Formula & Space group & System & Method & Remark & Result & measured \\
\hline
Hf$_3$Nb$_2$C$_5$ & R$\bar{3}$m, rhombohedral & - & r2SCAN & - & N(E) within ~0.2 eV of E$_F$ 0.278 states/eV per atom & - \\
MgCdSSe & R3m & +1.2% uniaxial strain along [0001] & HSE06@PBE & - & calculated energy band gap 2.58 eV & - \\
GeSi$_3$O$_8$ & Cmmm, orthorhombic & - & LDA & - & calculated minimum vertical band gap 3.486 eV & - \\
Pb$_2$FeBiO$_6$ & P4/mmm, tetragonal & - & PET-OMat-S (machine-learned potential) & - & cell volume per atom 14.3 A^3/atom & - \\
CdZn3O4 & R3m & - & MACE-MPA-0 (machine-learned potential) & - & lowest zone-center optical phonon frequency (negative if imaginary) 45.19 cm⁻¹ & - \\
GaAlN$_2$ & Pm, monoclinic & under biaxial strain of +1.5% in the (100) plane & PBEsol & - & calculated minimum vertical band gap 1.923 eV & - \\
HfPtSi$_2$ & Pmc2$_1$, orthorhombic & -3.6% biaxial strain parallel to (010), zero out-of-plane strain & LDA & doubtful: it relaxed to a cell whose proportions differ from the given one's by over 8% & N(E) within ~0.2 eV of E$_F$ 0.430 states/eV per atom; strain energy per atom 45.65 meV per atom; mean biaxial stress (tension positive) -14.30 GPa & - \\
rhombohedral elemental antimony & R$\bar{3}$m, rhombohedral & under biaxial strain of +1.5% in the (11$\bar{2}$0) plane & PET-MAD-S 1.6 (machine-learned potential) & - & cell volume per atom 32.4 A^3/atom & unstrained Sb (R-3m): volume = 30.20 Å³/atom (diffraction) \\
Ba$_2$TiTe$_4$ & I4/mmm, tetragonal & - & PBEsol & - & density 5.734 g cm⁻³; mean nearest-neighbour (NN) spacing 2.908 Å; a-axis length 5.266 Å; lattice parameter c 17.40 Å; average Ti-site bond length (6 nearest neighbors) 2.708 Å & - \\
Pb$_2$ZrTiO$_6$ (lead zirconate titanate 50/50) & R3m, rhombohedral & under biaxial strain of +1.6% in the (0001) plane & PBEsol & - & m$_h$* (harmonic average over directions) 0.628 m_e; strain energy per atom 5.617 meV per atom; mean biaxial stress (tension positive) 4.425 GPa & - \\
Zr$_5$C$_3$Si$_2$ & R$\bar{3}$m, rhombohedral & - & r2SCAN & - & heat of formation -0.93 eV per atom & - \\
KAlZr$_2$O$_6$ & P4/mmm, tetragonal & - & PBEsol & - & heat of formation -2.40 eV per atom & - \\
Hf$_2$Ta$_3$C$_5$ & R$\bar{3}$m, rhombohedral & - & SevenNet-l3i5 (machine-learned potential) & without LO-TO splitting & ω$_{max}$(Γ) 665 cm⁻¹ & - \\
Sn$_2$S$_2$SeTe & P3m1, trigonal & ordered P3m1 structure with 20% unlike-atom pairs & PBEsol+D3 & - & calculated energy band gap 0.00 eV & - \\
Pb2TiSnO6 & Pmm2 & +1% biaxial strain in the (001) plane & SevenNet-0 (machine-learned potential) & - & cell volume per atom 13.8 A^3/atom & - \\
BiSbGa2Te6 & Pm & - & PBE+D3(BJ) & - & heat of formation -0.15 eV per atom & - \\
tetragonal lead(II) titanate & - & - & PBEsol & - & calculated minimum vertical band gap 2.209 eV & - \\
CsSmMnSe$_4$ & P2$_1$2$_1$2$_1$, orthorhombic & - & PBE & - & a-axis length 6.446 Å; lattice constant b 7.173 Å; lattice parameter c 18.88 Å & - \\
Si$_3$Ge$_2$Sn & P3m1, trigonal & under biaxial strain of +3.6% in the (0001) plane & PBEsol & without LO-TO splitting & ω$_{max}$(Γ) 400 cm⁻¹ & - \\
CdSn$_2$Se$_2$Te & C2/c, monoclinic & ordered C2 structure with 56% unlike-atom pairs & PET-OMat-S (machine-learned potential) & - & compression modulus 33 GPa & - \\
Mn$_6$IrNiN$_2$ & P4/mmm, tetragonal & - & LDA & - & compression modulus 338 GPa & - \\
2H-tungsten(IV) selenide & P6$_3$/mmc, hexagonal & under biaxial strain of -1.2% in the (0001) plane & GFN1-xTB (tight binding) & - & strain energy per atom 3.490 meV per atom; mean biaxial stress (tension positive) -2.539 GPa & - \\
BiFeO$_3$ (bismuth iron oxide) & P4mm, tetragonal & under biaxial strain of +4.5% in the (001) plane & rev-vdW-DF2 & - & a-axis length 3.882 Å; lattice parameter c 4.404 Å; density 7.828 g cm⁻³; mean nearest-neighbour (NN) spacing 2.011 Å; distance from iron to the closest atom in its first coordination shell 1.844 Å; first-shell Fe bond distance (max.) 2.008 Å & unstrained BiFeO3 (rhombohedral R3c): density = 8.33 g/cm³ (powder, X-ray density, XRD Rietveld) \\
YCoGa$_5$ & P4/mmm, tetragonal & - & r2SCAN & doubtful: it includes the strain energy of another functional's geometry & heat of formation -0.46 eV per atom & - \\
Sn$_7$Si$_5$ & P3m1, trigonal & under an applied pressure of 0.5 GPa & PBE+D2 & - & N(E) within ~0.4 eV of E$_F$ 0.194 states/eV per atom & - \\
Al$_4$NPAs$_2$ & R3m, rhombohedral & - & PET-MAD-S 1.6 (machine-learned potential) & - & heat of formation -0.58 eV per atom & - \\
ScGaAlN3 & I4mm & -3% biaxial strain in the (001) plane & PBEsol & doubtful & electron effective mass m* 0.18 m_e & - \\
WMo$_3$Te$_8$ & Imm2, orthorhombic & under biaxial strain of -1.6% in the (010) plane & rVV10 & - & strain energy per atom 6.017 meV per atom; mean biaxial stress (tension positive) -2.306 GPa & - \\
Ni$_2$InAl$_3$ & Fmm2, orthorhombic & - & PBEsol & - & heat of formation -0.35 eV per atom & - \\
Y$_2$ScBN$_4$ & Cm, monoclinic & - & HSEsol & - & calculated energy band gap 2.63 eV & - \\
Na2ZnBr4 & Pnma & -0.75% biaxial strain in the (001) plane & optB86b-vdW & - & calculated energy band gap 3.75 eV & - \\
AuAg$_2$Bi$_2$ & Cmce, orthorhombic & under biaxial strain of +2.4% in the (100) plane & r2SCAN & - & a-axis length 10.49 Å; lattice constant b 8.963 Å; lattice parameter c 5.087 Å; density 11.54 g cm⁻³; mean nearest-neighbour (NN) spacing 2.930 Å; distance from silver to the closest atom in its first coordination shell 2.882 Å & - \\